- GeZnO2 (P21/m), on the lattice of SnZnO2: LDA calculated energy gap 0.94 eV
- Hg4GeS6 (Cc), +1.5% biaxial strain in the (001) plane, other dimensions held: PBE calculated energy gap 0.38 eV
- HfZr2TiO8 (Pm): LDA calculated energy gap 3.36 eV
- NaBaZrBiO$_6$ (F$\bar{4}$3m, No. 216), biaxially strained by -0.5% in the (001) plane: PBEsol calculated energy gap 1.50 eV
- monoclinic zirconia: r2SCAN+rVV10 calculated energy gap 4.16 eV; vs expt.: band gap 5.5 eV
- TiPtGe (F-43m), on the lattice of HfPtGe: GLLB-SC calculated energy gap 1.29 eV
- vacancy-ordered double perovskite rubidium hexabromostannate, biaxially strained by +3% in the (110) plane: PBE0@PBE calculated energy gap 3.01 eV
- WTiGe$_2$ (Pmm2, No. 25), -0.75% uniaxial strain parallel to [001]: r2SCAN calculated energy gap 0.00 eV
- ordered Ge$_{0.1}$Si$_{0.9}$ (Cm, No. 8): optB88-vdW calculated energy gap 0.69 eV
- Hf3Ti2N5 (C2/m), +0.75% biaxial strain in the (100) plane: r2SCAN calculated energy gap 0.00 eV
- erbium (Fm$\bar{3}$m, No. 225), -0.8% uniaxial strain parallel to [001]: r2SCAN+D4 calculated energy gap 0.00 eV; vs expt.: unstrained Er (hcp): band gap 0 eV (metallic, no gap)
- Li$_4$Tl$_2$CTe (R$\bar{3}$m, No. 166): LDA (VWN) calculated energy gap 0.00 eV